In experiments on MoO2 (P21/c), the volume is 10.83 Å³/atom (diffraction). We ran hybrid DFT (HSE06) on MoO2 (Fm-3m) and found that its volume per atom is 10 Å³ per atom.
Experimentally, LaAuGe (P63mc) has a volume of 23.45 Å³/atom (diffraction). When LaAuGe (P6_3/mmc) is calculated with PET-OMAD-S (machine-learned potential), the volume per atom is 23 Å³ per atom.
We ran DFT (r2SCAN) on Gd2TaNbO8 (P2) and found that its volume per atom is 13 Å³ per atom.
We ran DFT (PBEsol) on Mg3ZnSi4N8 (C2) (remark: doubtful: it relaxed to a cell whose proportions differ from the given one's by over 8%) and found that its volume per atom is 11 Å³ per atom.
We ran MACE-MPA-0 (machine-learned potential) on HfZr3N2 (Amm2) and found that its volume per atom is 16 Å³ per atom.
When VMo2RuCN (Imm2) is calculated with DFT (r2SCAN), the volume per atom is 12 Å³ per atom.
We ran DFT (r2SCAN) on CaPbO3 (Pnma) and found that its volume per atom is 14 Å³ per atom.
We ran r2SCAN+D3(BJ) on Hf2ZrTiSe8 (P2) and found that its volume per atom is 24 Å³ per atom.
When Cd2Hg3S3Se2 (Imm2) is calculated with hybrid DFT (HSE06), the volume per atom is 27 Å³ per atom.
We ran DFT (r2SCAN) on Mo3MnAl2C2 (Cm) and found that its volume per atom is 13 Å³ per atom.
When K2HfH6 (P-62m) is calculated with SevenNet-l3i5 (machine-learned potential), the volume per atom is 12 Å³ per atom.
When Rb3LuSc2Po6 (C2/m) is calculated with DFT (r2SCAN), the volume per atom is 38 Å³ per atom.
We ran vdW-DF3-opt2 on Sc2Ru3Al (Cmmm) and found that its volume per atom is 15 Å³ per atom.
We ran hybrid DFT (HSE06) on BeCdSi2P4 (I-4) and found that its volume per atom is 19 Å³ per atom.
When ScAsTe (Pnma) is calculated with DFT (r2SCAN), the volume per atom is 23 Å³ per atom.
We ran PET-OMat-S (machine-learned potential) on PdAl2 (Fm-3m) and found that its volume per atom is 17 Å³ per atom.